Calculated properties

compound & symmetry & method & volume [Å³/atom] & experiment \\
\hline
AsSeI & P2$_{1}$/c & DFT-LDA & 27 & volume 30.09 Å³/atom (diffraction) \\
Na$_{3}$MoO$_{4}$Cl & P4/nmm & optB88-vdW & 17 & volume 16.66 Å³/atom (296 K, diffraction) \\
Nb$_{2}$C & Pnma & revPBE & 14 & - \\
LuCo3B2 & P6/mmm & vdW-DF2 & 11 & volume 10.77 Å³/atom (diffraction) \\
tetragonal U$_{3}$Si & - & optB88-vdW & 20 & volume 19.77 Å³/atom (diffraction) \\
Rb$_{2}$CO$_{3}$ & P2$_{1}$/c & r²SCAN & 18 & volume 17.98 Å³/atom (diffraction) \\
Tl$_{2}$BiP$_{2}$S$_{7}$ & C2/c & r²SCAN & 27 & volume 25.30 Å³/atom (175 K, diffraction) \\
NaSi3BO8 & P-1 & RPBE & 12 & volume 11.33 Å³/atom (diffraction) \\